Calculations on HfPt5Al4 in P4/mmm, no. 123 with vdW-DF2 yield a volume of 16.5 Å³ per atom.
With LDA, we obtain for Cd3In2GaP3Se3 in Cm (at 1 GPa) a volume of 24.7 Å³ per atom.
With PBEsol, we obtain for Ba2SrCaCd in P4/mmm, no. 123 a volume of 52.1 Å³ per atom.
With SOGGA11, we obtain for Ga2InNAs2 in Cm, no. 8 a volume of 19.9 Å³ per atom.
Calculations on WPt in P4/nmm with HSE06 yield a volume of 15.4 Å³ per atom.
With r²SCAN, we obtain for brownmillerite Ba2In2O5 (+2.4% axial strain in the [100] direction) a volume of 17.1 Å³ per atom. As measured, unstrained Ba2In2O5 (Ima2) has a volume of 16.97 Å³/atom (diffraction).
Calculations on herzenbergite (SnS) (ε_biax = -1.5% in the (001) plane) with PBEsol (remark: doubtful: it relaxed to a cell whose proportions differ from the given one's by over 8%) yield a volume of 23.1 Å³ per atom. Measurements on unstrained SnS (Pnma) find a volume of 24.31 Å³/atom (diffraction).
Calculations on K2Na2SnO4 in C2/m with SevenNet-l3i5+D3(BJ) (machine-learned potential) yield a volume of 16.0 Å³ per atom.
Calculations on Ca2MgNAs in P4/mmm with HSE06 yield a volume of 19.2 Å³ per atom.
With GFN1-xTB (tight binding), we obtain for Ge6SiC in P3m1, no. 156 a volume of 21.2 Å³ per atom.
Calculations on Mg3N2 in R-3c, no. 167 with SevenNet-0 (machine-learned potential) yield a volume of 12.2 Å³ per atom.
With PBEsol, we obtain for Co3Ge in Pm-3m, no. 221 a volume of 10.8 Å³ per atom.